First-principles data

PET-MAD-S 1.6 (machine-learned potential) gives Al₄N₆ScY (space group Cm) a polycrystalline shear wave velocity of 5.197 km s⁻¹ and a Debye temperature Θ_D from the average sound velocity of 792.2 K.
In the lab, O2Si (P41212) shows a volume of 14.36 Å³/atom (301 K, diffraction). GGA-PBEsol gives alpha-cristobalite O₂Si a cell volume per atom of 14.8 Å^3/atom.